Calculated properties

[r²SCAN] CdHgOTe (space group #81): lattice constant a = 5.841 angstrom, lattice constant c = 11.53 angstrom, crystallographic density D_x = 7.710 g/cm^3, average nearest-neighbor distance = 2.392 angstrom, shortest center-to-vertex distance in the Cd coordination polyhedron = 2.204 angstrom, first-shell Cd bond distance (max.) = 2.230 angstrom
[PBEsol] CrO (chromium oxide) (space group #131), -2.4% isotropic strain within the (001) plane: lattice constant a = 2.756 angstrom, lattice constant c = 5.538 angstrom, crystallographic density D_x = 5.367 g/cm^3, average nearest-neighbor distance = 1.954 angstrom, shortest center-to-vertex distance in the O coordination polyhedron = 1.954 angstrom, first-shell O bond distance (max.) = 1.954 angstrom
[r²SCAN] CdHgZn6Te8 (cadmium mercury zinc telluride) (space group #8), uniaxial strain ∥ [010]: -1.5%: lattice constant a = 30.09 angstrom, cell parameter along the b axis = 4.320 angstrom, lattice constant c = 7.633 angstrom, crystallographic density D_x = 5.972 g/cm^3, average nearest-neighbor distance = 2.668 angstrom, shortest center-to-vertex distance in the Cd coordination polyhedron = 2.775 angstrom
[r²SCAN] Ru-Rh compound Ru5Rh (space group #12): lattice constant a = 9.739 angstrom, cell parameter along the b axis = 2.702 angstrom, lattice constant c = 12.69 angstrom, crystallographic density D_x = 12.45 g/cm^3, average nearest-neighbor distance = 2.627 angstrom, conventional unit-cell parameter β = 103.6 °
[HSE06] Sr2RuFeO6 (strontium ruthenium iron oxide) (space group #12), uniaxial strain ∥ [100]: -0.5% (remark: doubtful: a label or description may not fit the structure that was computed): lattice constant a = 9.593 angstrom
[r²SCAN] TiSiGe (space group Amm2), -1.5% biaxial strain in the (010) plane: lattice constant a = 3.560 angstrom, cell parameter along the b axis = 3.623 angstrom, lattice constant c = 13.78 angstrom, crystallographic density D_x = 5.553 g/cm^3, average nearest-neighbor distance = 2.530 angstrom, shortest center-to-vertex distance in the Ge coordination polyhedron = 2.440 angstrom
[HSE06] Cs2LiNF6 (space group #225), at 6 GPa: lattice constant a = 8.175 angstrom, crystallographic density D_x = 4.872 g/cm^3, average nearest-neighbor distance = 2.076 angstrom, shortest center-to-vertex distance in the N coordination polyhedron = 1.813 angstrom, first-shell N bond distance (max.) = 1.813 angstrom, change in cell volume = -10.70 %
[r²SCAN] Sr2Ta2O7 (strontium tantalum oxide) (space group #36): lattice constant a = 3.965 angstrom, cell parameter along the b axis = 27.36 angstrom, lattice constant c = 5.710 angstrom, crystallographic density D_x = 6.959 g/cm^3, average nearest-neighbor distance = 2.044 angstrom, shortest center-to-vertex distance in the Sr coordination polyhedron = 2.485 angstrom; vs measured: a = 3.94, b = 27.15, c = 5.692 Å (diffraction, on the paper's own axes)
[r²SCAN] Cd4SSe2Te (space group P4/mmm), at 4.5 GPa: lattice constant a = 3.996 angstrom, lattice constant c = 11.23 angstrom, crystallographic density D_x = 7.106 g/cm^3, average nearest-neighbor distance = 2.710 angstrom, shortest center-to-vertex distance in the Te coordination polyhedron = 2.825 angstrom, first-shell Te bond distance (max.) = 2.996 angstrom
[PBEsol] CrPt4 (space group P-1), -1.2% biaxial strain in the (100) plane: lattice constant a = 3.813 angstrom, cell parameter along the b axis = 4.741 angstrom, lattice constant c = 4.723 angstrom, crystallographic density D_x = 19.33 g/cm^3, average nearest-neighbor distance = 2.680 angstrom, shortest center-to-vertex distance in the Pt coordination polyhedron = 2.676 angstrom
[r²SCAN] Ta-Au-Al compound Ta2AuAl (space group #139): lattice constant a = 3.913 angstrom, lattice constant c = 8.767 angstrom, crystallographic density D_x = 14.50 g/cm^3, average nearest-neighbor distance = 2.767 angstrom
[r²SCAN] Ta4Nb3W (space group P4/mmm): lattice constant a = 3.280 angstrom, lattice constant c = 13.19 angstrom, crystallographic density D_x = 13.89 g/cm^3, average nearest-neighbor distance = 2.832 angstrom, shortest center-to-vertex distance in the W coordination polyhedron = 2.804 angstrom, first-shell W bond distance (max.) = 2.804 angstrom
[r²SCAN] Ta4Nb7 (space group P-1): lattice constant a = 2.869 angstrom, cell parameter along the b axis = 7.189 angstrom, lattice constant c = 9.769 angstrom, crystallographic density D_x = 11.50 g/cm^3, average nearest-neighbor distance = 2.839 angstrom, shortest center-to-vertex distance in the Nb coordination polyhedron = 2.830 angstrom
[r²SCAN] Sc4As2SbSe (space group #10), +2.4% isotropic strain within the (001) plane: lattice constant a = 7.004 angstrom, cell parameter along the b axis = 4.031 angstrom, lattice constant c = 6.767 angstrom, crystallographic density D_x = 4.907 g/cm^3, average nearest-neighbor distance = 2.783 angstrom, shortest center-to-vertex distance in the As coordination polyhedron = 2.747 angstrom
[r²SCAN] Co-Ag-Ni compound Co2AgNi5 (space group #3), +0.75% isotropic strain within the (001) plane: lattice constant a = 4.333 angstrom, cell parameter along the b axis = 5.195 angstrom, lattice constant c = 4.310 angstrom, crystallographic density D_x = 9.324 g/cm^3, average nearest-neighbor distance = 2.464 angstrom, shortest center-to-vertex distance in the Ag coordination polyhedron = 2.549 angstrom
[r2SCAN+D3(BJ)] Zr3S2Se2Te2 (space group #156), P3m1 atomic arrangement with 21% mixed pairs: lattice constant a = 3.722 angstrom, lattice constant c = 20.32 angstrom, crystallographic density D_x = 5.117 g/cm^3, average nearest-neighbor distance = 2.695 angstrom
[HSE06] Cu2ZnSnS4 (space group I-4): lattice constant a = 5.448 angstrom, lattice constant c = 10.87 angstrom, crystallographic density D_x = 4.524 g/cm^3, average nearest-neighbor distance = 2.343 angstrom, shortest center-to-vertex distance in the S coordination polyhedron = 2.329 angstrom, first-shell S bond distance (max.) = 2.416 angstrom; vs measured: a = 5.434, c = 10.856 Å (kesterite, single crystal, single-crystal XRD), density = 4.404 g/cm³ (single crystal)
[HSE06] Pb6SSe4Te (space group #156): lattice constant a = 4.377 angstrom, lattice constant c = 21.45 angstrom, crystallographic density D_x = 8.017 g/cm^3, average nearest-neighbor distance = 3.076 angstrom, shortest center-to-vertex distance in the S coordination polyhedron = 3.014 angstrom, first-shell S bond distance (max.) = 3.018 angstrom
[r²SCAN] Ti2PtCuAl2 (space group P-6m2): lattice constant a = 4.346 angstrom, lattice constant c = 5.482 angstrom, crystallographic density D_x = 7.561 g/cm^3, average nearest-neighbor distance = 2.583 angstrom, shortest center-to-vertex distance in the Al coordination polyhedron = 2.509 angstrom, first-shell Al bond distance (max.) = 2.861 angstrom
[r²SCAN] Ta-W compound Ta7W (space group #12): lattice constant a = 9.877 angstrom, cell parameter along the b axis = 4.643 angstrom, lattice constant c = 6.594 angstrom, crystallographic density D_x = 16.92 g/cm^3, average nearest-neighbor distance = 2.802 angstrom, conventional unit-cell parameter β = 109.7 °
[r2SCAN+D3(BJ)] C8H6BrN3O2 (space group P-1), at 1 GPa: lattice constant a = 4.574 angstrom, cell parameter along the b axis = 9.344 angstrom, lattice constant c = 9.486 angstrom, crystallographic density D_x = 2.119 g/cm^3, average nearest-neighbor distance = 1.215 angstrom, first-shell N bond distance (max.) = 1.429 angstrom
[r²SCAN] Nb-Co-Cu compound Nb2CoCu (space group #139), uniaxial strain ∥ [110]: -3%: lattice constant a = 3.768 angstrom, lattice constant c = 16.01 angstrom, crystallographic density D_x = 9.011 g/cm^3, average nearest-neighbor distance = 2.551 angstrom, shortest center-to-vertex distance in the Nb coordination polyhedron = 2.495 angstrom, first-shell Nb bond distance (max.) = 3.025 angstrom
[PBEsol] Sb4MnSe8 (space group #166), +0.8% isotropic strain within the (0001) plane: lattice constant a = 7.846 angstrom, lattice constant c = 18.38 angstrom, crystallographic density D_x = 5.968 g/cm^3, average nearest-neighbor distance = 2.698 angstrom, shortest center-to-vertex distance in the Sb coordination polyhedron = 2.811 angstrom, first-shell Sb bond distance (max.) = 2.882 angstrom
[PBEsol] Bi (space group #62), input space group Pnma, No. 62: lattice constant a = 6.371 angstrom, cell parameter along the b axis = 4.599 angstrom, lattice constant c = 4.531 angstrom, crystallographic density D_x = 10.46 g/cm^3, average nearest-neighbor distance = 3.213 angstrom, shortest interatomic distance involving Bi = 3.213 angstrom; vs measured: Bi (phase not stated): density = 9850 kg/m³ (150 K)
[HSE06] Ca2PtO4 (space group Cmmm), at 6 GPa: lattice constant a = 6.654 angstrom, cell parameter along the b axis = 9.079 angstrom, lattice constant c = 3.181 angstrom, crystallographic density D_x = 5.862 g/cm^3, average nearest-neighbor distance = 2.114 angstrom, shortest center-to-vertex distance in the Pt coordination polyhedron = 2.038 angstrom
[r²SCAN] LaY5Bi6 (space group C2/m), -0.8% uniaxial strain along [100]: lattice constant a = 7.750 angstrom, cell parameter along the b axis = 13.56 angstrom, lattice constant c = 7.839 angstrom, crystallographic density D_x = 7.858 g/cm^3, average nearest-neighbor distance = 3.155 angstrom, shortest center-to-vertex distance in the Y coordination polyhedron = 3.123 angstrom
[r²SCAN] V-Au compound VAu (space group #123), uniaxial strain ∥ [001]: -1.5% (remark: doubtful): lattice constant a = 2.745 angstrom, lattice constant c = 4.039 angstrom, average nearest-neighbor distance = 2.745 angstrom, shortest center-to-vertex distance in the Au coordination polyhedron = 2.745 angstrom
[r²SCAN] ordered W0.75Mo0.25O3 (space group #47), -0.8% isotropic strain within the (010) plane: lattice constant a = 3.774 angstrom, cell parameter along the b axis = 5.414 angstrom, lattice constant c = 10.67 angstrom, crystallographic density D_x = 6.392 g/cm^3, average nearest-neighbor distance = 1.893 angstrom, shortest center-to-vertex distance in the W coordination polyhedron = 1.887 angstrom
[rev-vdW-DF2] EuOI (space group #129): lattice constant a = 4.003 angstrom, lattice constant c = 9.152 angstrom, crystallographic density D_x = 6.677 g/cm^3, average nearest-neighbor distance = 2.674 angstrom; vs measured: a = 3.993, c = 9.186 Å (PbFCl type)
[r²SCAN] Ca4SnTe5 (space group I4/mmm), at 3 GPa: lattice constant a = 4.421 angstrom, lattice constant c = 31.35 angstrom, crystallographic density D_x = 4.970 g/cm^3, average nearest-neighbor distance = 3.125 angstrom, shortest center-to-vertex distance in the Te coordination polyhedron = 3.124 angstrom, first-shell Te bond distance (max.) = 3.143 angstrom
[r²SCAN] CaMnSb2 (calcium manganese antimonide) (space group #129), +1.5% isotropic strain within the (001) plane: lattice constant a = 4.402 angstrom, lattice constant c = 11.00 angstrom, crystallographic density D_x = 5.274 g/cm^3, average nearest-neighbor distance = 2.991 angstrom, shortest center-to-vertex distance in the Sb coordination polyhedron = 2.763 angstrom, first-shell Sb bond distance (max.) = 3.324 angstrom; vs measured: unstrained CaMnSb2 (SrZnSb2 type, Pnma): density = 5.43 g/cm³ (single crystal, X-ray density, X-ray diffraction)
[r²SCAN] MgCd2ZnTe4 (magnesium cadmium zinc telluride) (space group #160), -0.75% isotropic strain within the (0001) plane: lattice constant a = 4.503 angstrom, lattice constant c = 89.81 angstrom, crystallographic density D_x = 5.210 g/cm^3, average nearest-neighbor distance = 2.749 angstrom, shortest center-to-vertex distance in the Cd coordination polyhedron = 2.803 angstrom, first-shell Cd bond distance (max.) = 2.831 angstrom